| Formula | Space group | Case | Functional | Result | lab value |
|---|---|---|---|---|---|
| Nb1 S3 Se1 W1 | P3m1, #156 | -1% equibiaxial strain in (0001) | LDA | density of electronic states g(E) within roughly 0.2 eV on either side of the Fermi level 0.463 states/eV per atom | - |
| Cd1 O1 | P4₂/mnm, #136 | - | PET-MAD-S 1.6 (machine-learned potential) | volume per atom 16.9 Å^3/atom | Cd1 O1 (Fm-3m): volume = 12.95 Å³/atom (diffraction) |